Computed values

DFT-LDA predicts that zinc-blende AlP(110) surface (slab thickness = 5.8 Å) has a calculated minimum vertical band gap of 0.517 eV. Experimentally, bulk AlP (zincblende, F-43m) has a smallest direct gap of 3.63 eV (4 K, optical).

HSE06 hybrid DFT gives the (11-20) surface of MgZnO2 (space group R-3m) (6.1 Å film) an electron affinity (EA) of 3.40 eV.

LAK predicts that a sheet of In5GaTe6 has an ionization potential of 5.57 eV.

DFT (PBEsol) gives a neutral Ge vacancy (site 3 of 4) in SiGe (space group P1) (32-site supercell) an average outward relaxation of the first-neighbor shell around the defect of -0.626 Å and a maximum atomic displacement in the host lattice of 2.157 Å.

PW91 gives a neutral As-on-Ga antisite (next to 3 As and 1 Sb) in Ga3AlAs2Sb2 (space group R3m) (32-atom cell) a net spin magnetic moment per cell of 0.087 μ_B and a maximum spin magnetic moment on a single atom of 0.008 μ_B.

HSEsol predicts that a neutral O vacancy (next to 4 Ge) in SnGeO<sub>2</sub> (space group P4/nmm) (32-site supercell) has a calculated largest energy gap near the Fermi level of 0.324 eV and a calculated energy gap between occupied and unoccupied states of 0.324 eV.

DFT (PBEsol) predicts that a neutral Pb vacancy in CdPbSeTe (space group R3m) (biaxial ε<sub>∥</sub> = +3%, (0001) plane in the ordered lattice's basis, cell size 28 atoms) has an average outward relaxation of the first-neighbor shell around the defect of 0.131 Å and a maximum atomic displacement in the host lattice of 0.221 Å.

LAK predicts that a sheet of ZrSn2PtSe8 (space group P2/m) (1 layer) (remark: doubtful: it includes the strain energy of another functional's geometry) has an enthalpy of formation of -0.57 eV/atom.

TPSS gives ZnGaInO<sub>4</sub>(11-20) surface (space group R3m) (slab thickness = 5.0 Å) (remark: doubtful: the cells may differ in a second way, such as a distortion that only some of them made, so their differences needn't come from the stated change) an ionization potential of 5.76 eV.

DFT (PBE) predicts that Si substituting for As in ZnSnPAs (space group Pmm2) (25% Si) (remark: doubtful) has a net spin magnetic moment per cell of 0.094 μ_B and a maximum spin magnetic moment on a single atom of 0.013 μ_B.

r2SCAN+rVV10 gives a sheet of MoSSe (space group Cm) (1 layer) an electron affinity (EA) of 4.20 eV.

DFT (PBE) predicts that RuCo<sub>3</sub>(0001) surface (space group P6<sub>3</sub>/mmc) (slab thickness = 8.0 Å) has a net magnetization of 0.94 μB/atom.

r2SCAN+rVV10 gives a sheet of YCI (space group C2/m) (thickness of 2 layers) a workfunction of 4.38 eV.

DFT (PBEsol) predicts that the (001) surface of diamond cubic Si (space group Fd-3m) (12.2 Å film, hydrogen-capped) has an ionization potential of 4.94 eV.

DFT-LDA predicts that Zr<sub>2</sub>Hf<sub>2</sub>C<sub>3</sub>N (space group R-3m) has a DOS near E<sub>F</sub> (about ±0.2 eV) of 0.151 states/eV per atom.

DFT-LDA predicts that Sn<sub>2</sub>ZnMgO<sub>6</sub> (space group R3) (remark: doubtful: it includes the strain energy of another functional's geometry) has a ΔE<sub>mix</sub> vs. R-3 ZnSnO<sub>3</sub> and R-3 MgSnO<sub>3</sub> of -1.438 meV per atom.

r2SCAN+D4 gives a neutral Cl vacancy in Cd<sub>2</sub>PCl (space group R3m) (28-atom supercell, referenced to the pure elements) a defect formation enthalpy ΔH<sub>f</sub> of 2.83 eV.

SevenNet-0+D3(BJ) (machine-learned potential) predicts that the (11-20) surface of AgCuGa2O4 (space group P-6m2) (4.5 Å film) has a surface energy γ of 1.21 J/m^2.

DFT (PBEsol) predicts that a sheet of ZrSe<sub>2</sub> has an electron affinity (EA) of 5.20 eV.

optB88-vdW gives ScSbSe<sub>2</sub>Te (space group R3m) a mean atomic volume of 28.4 Å³/atom.

DFT-LDA predicts that Ga<sub>2</sub>Al<sub>3</sub>P<sub>5</sub> (space group I-4m2) has an enthalpy of formation of -0.55 eV/atom.

DFT (PBE) gives In4NPAs2 (space group P1) a unit-cell parameter a of 4.128 Å, a cell length b of 7.140 Å and a unit cell dimension c of 7.175 Å.

AM05 gives anti-NiAs-type NbN a DOS near E<sub>F</sub> (about ±0.2 eV) of 0.212 states/eV per atom and an average Fermi velocity of 4.496 10⁵ m/s.

HSE06@PBE predicts that GaInP<sub>2</sub>(11-20) surface (space group P3m1) (slab thickness = 4.0 Å) has a calculated energy gap of 2.60 eV. In the lab, bulk GaInP2 (phase not stated) shows a band gap of 1.8 eV.

DFT (PBE) gives Pb<sub>2</sub>La<sub>3</sub>Ca<sub>3</sub> (space group R-3m) (remark: doubtful: it includes the strain energy of another functional's geometry) an enthalpy of formation of -0.34 eV/atom.

PBE+D3(BJ) gives a sheet of TaSSe (space group R3m) (1 layer) (remark: doubtful) a workfunction of 5.71 eV.

DFT-LDA predicts that Ga2TeSe (space group P-6m2) has a mean atomic volume of 26.2 Å³/atom.

DFT (PBEsol) gives SnSi4C3Ge2 (space group Cm) a DOS near E<sub>F</sub> (about ±0.4 eV) of 0.170 states/eV per atom.

DFT (PBEsol) gives the (010) surface of Rb2S (space group Pnma) (10.1 Å film) an ionization potential of 2.92 eV.

MS2 gives Al(111) surface (slab thickness = 11.6 Å) a workfunction of 4.06 eV. Experiment gives it a work function of 4.25 eV (fcc, (111) face).

DFT (PBE) gives NbNaCl<sub>6</sub> (space group P2<sub>1</sub>/c) a calculated energy gap of 2.20 eV.

MS2 predicts that a sheet of SnZrS<sub>2</sub>Se<sub>2</sub> (remark: doubtful) has an electron affinity (EA) of 6.04 eV.